| compound | symmetry | system | method | result | measured |
|---|---|---|---|---|---|
| CsNa₂ScP₂O₈ | P-3m1 | - | HSE06 hybrid DFT | ρ 3.555 g cm⁻³; mean NN distance 1.798 Å; lattice parameter a 5.443 Å; c lattice constant 7.534 Å; average distance from the Na site to its 7 nearest neighbors 2.745 Å | - |
| Y2GeMoO8 | I-4 | - | HSE06 hybrid DFT | ρ 5.523 g cm⁻³; mean NN distance 1.866 Å; lattice parameter a 5.084 Å; c lattice constant 11.04 Å; mean nearest-neighbour (NN) distance of yttrium for a coordination number of 8 2.356 Å | - |
| CsCl-type InRh | - | -0.8% (110) biaxial strain | r2SCAN meta-GGA | ρ 11.08 g cm⁻³; mean NN distance 2.753 Å; shortest Rh–neighbor distance in the first coordination shell 2.753 Å; maximum first-shell Rh–neighbour separation r<sub>max</sub> 2.782 Å; strain perpendicular to the (110) plane 0.807 % | - |
| Ag<sub>2</sub>BaSiS<sub>4</sub> | I-42m, #121 | - | HSE06 hybrid DFT | ρ 4.545 g cm⁻³; mean NN distance 2.390 Å; lattice parameter a 6.763 Å; c lattice constant 8.138 Å; mean nearest-neighbour distance of S 2.128 Å | a = 6.751, c = 7.996 Å (powder X-ray diffraction) |
| AuRb<sub>2</sub>Br | Fm-3m, #225 | - | DFT (PBEsol) | ρ 5.509 g cm⁻³; mean NN distance 3.526 Å; lattice parameter a 8.143 Å; average distance from the Rb site to its 8 nearest neighbors 3.526 Å | - |
| Rh<sub>4</sub>TaMg<sub>3</sub> | R-3m, #166 | - | r2SCAN meta-GGA | ρ 9.217 g cm⁻³; mean NN distance 2.644 Å; lattice parameter a 4.408 Å; c lattice constant 21.38 Å; average distance from the Ta site to its 8 nearest neighbors 2.656 Å | - |
| Ga<sub>3</sub>InAs<sub>2</sub>Sb<sub>2</sub> | R3m, #160 | - | r2SCAN meta-GGA | ρ 5.469 g cm⁻³; mean NN distance 2.541 Å; lattice parameter a 4.254 Å; average distance from the Ga site to its 4 nearest neighbors 2.583 Å | - |
| PbCo<sub>2</sub>Mn | Fm-3m, #225 | - | r2SCAN meta-GGA | ρ 11.25 g cm⁻³; mean NN distance 2.631 Å; lattice parameter a 6.076 Å; average distance from the Pb site to its 8 nearest neighbors 2.631 Å | - |